* AlGa2As2Sb(11-20) surface in P3m1, #156, 4.1 Å thick layer: HSE06 ionization potential 5.66 eV
* Al3NPAs(11-20) surface in P3m1, #156, 7.3 Å thick layer: PBEsol ionization potential 5.31 eV
* Si2CGe(010) surface in Cm, #8, 6.9 Å thick layer: PBE ionization potential 4.95 eV
* SnPbO2 in Pmma, #51, two-dimensional structure, 1 monolayer: r²SCAN+rVV10 ionization potential 4.92 eV
* NaScSTe in R3m, (11-20) surface, 6.0 Å film: HSE06 ionization potential 5.10 eV
* HfZrO4 in P21, (100) surface, 5.1 Å film: PBE ionization potential 7.32 eV
* GaSb, (10-10) film, about 8 Å thick: PBE ionization potential 4.53 eV
* Sb2SeTe2 in R3m, #160, two-dimensional structure, 1 monolayer: PBE+D3(BJ) (remark: doubtful) ionization potential 4.89 eV
* TiSiC2(11-20) surface in P3m1, #156, 6.5 Å thick layer: PBEsol ionization potential 4.32 eV
* Na2Te in Fm-3m, (111) surface, 12.3 Å film: LDA ionization potential 4.32 eV
* Pt3TeSSe4, sheet: WC (remark: doubtful) ionization potential 5.65 eV
* diamond cubic Si in Fd-3m, (001) surface, 9.5 Å film, hydrogen-capped: HSE06@PBE ionization potential 5.47 eV
* zinc blende InN(110) surface, 5.3 Å thick layer: HSE06 ionization potential 5.80 eV
* pseudobrookite Ti2MgO5(001) surface, 10.0 Å thick layer: PBEsol ionization potential 6.12 eV
* GeBi2S2Te2, Se on the S site (SeS) (6-fold site) in a sheet, 1/8 substitution: LDA (remark: doubtful) ionization potential 5.52 eV
* GaInAsSb(11-20) surface in R3m, #160, 8.8 Å thick layer: PBEsol+D3(BJ) ionization potential 4.80 eV
* Pd2Pt2Se4Te3S, two-dimensional structure: PBE (remark: doubtful) ionization potential 5.15 eV
* MgZnO2 in P3m1, (11-20) surface, 9.9 Å film: PBE ionization potential 5.73 eV
* pilsenite (Bi4Te3), (11-20) face, 8.9 Å thick layer: PBE+D3 ionization potential 4.06 eV
* AlGaAs2(100) surface in Pmn21, #31, 6.1 Å thick layer: LDA ionization potential 5.50 eV
* ZnTe(110) surface, 17.2 Å thick layer: PBE ionization potential 5.08 eV [observed: ionisation energy = 5.76 eV ((110) face)]
* CrOCl in Pmmn, #59, two-dimensional structure, 1 monolayer: r²SCAN ionization potential 6.47 eV
* stishovite (SiO2) in P42/mnm, (100) surface, 8.4 Å film: HSEsol ionization potential 10.09 eV [observed: SiO2 (amorphous): ionisation energy = 9.4 eV]
* PbO in P4/nmm, sheet, 3 layers: rVV10 ionization potential 4.39 eV
* tetragonal HfO2(100) surface, 3.6 Å thick layer: PBE ionization potential 6.05 eV
* SiGe5C6(10-10) surface in P31m, #157, 9.5 Å thick layer: HSE06 ionization potential 4.88 eV
* Ge2N2O in Cc, (010) surface, 5.4 Å film: PBE ionization potential 6.89 eV
* Cd2SSe in R3m, (11-20) surface, 6.3 Å film: PBEsol ionization potential 5.73 eV
* Sc2YN3, slab cut parallel to the (110) plane, approximately 9 Å thick, {100} in cubic notation: r²SCAN0 ionization potential 4.17 eV
* KI(110) surface in Pm-3m, #221, 15.4 Å thick layer: HSEsol ionization potential 5.76 eV [observed: KI (Fm-3m): ionisation energy = 7 eV (approximate intrinsic photoelectric threshold, photoemission threshold)]
* GeSi3C3Sn(11-20) surface in P3m1, #156, 8.3 Å thick layer: LDA ionization potential 4.66 eV
* PtSe2, sheet: HSE06 ionization potential 6.20 eV